ZnPbMgSe3 (P3m1) was studied in PET-OMat-S (machine-learned potential), where its volume equals 23 Å³/atom.
SnHg5Ca5Li (Imm2) was studied in r2SCAN, where its volume equals 26 Å³/atom.
Within SevenNet-l3i5 (machine-learned potential), WPtNi4Si6 (P4mm) is found to have a volume of 13 Å³/atom.
Ag2GeTe3 (Cmc21) was studied in r2SCAN, where its volume equals 31 Å³/atom.
Within r2SCAN-L, ScAg4Sn (F-43m) is found to have a volume of 20 Å³/atom.
Mo6MnFeAl4C4 (Cm) (+1.6% uniaxial strain along [010]) was studied in r2SCAN, where its volume equals 13 Å³/atom.
Within r2SCAN, Ni5U (F-43m) is found to have a volume of 13 Å³/atom.
Within r2SCAN+rVV10, LaRu2Zn2C (P4/mmm) is found to have a volume of 16 Å³/atom.
CF4 (Cmc2_1) (under an applied pressure of 3 GPa) was studied in PBEsol+D3, where its volume equals 10 Å³/atom. In experiments on CF4 (C2/c) at ambient pressure, the volume is 13.28 Å³/atom (diffraction).
Within PBEsol, SnCu4 (R-3m) is found to have a volume of 14 Å³/atom.
Pt3WTi2 (P3m1) was studied in EAM (force field), where its volume equals 16 Å³/atom.
Within r2SCAN, Sc3La5Sb8 (R-3m) is found to have a volume of 32 Å³/atom.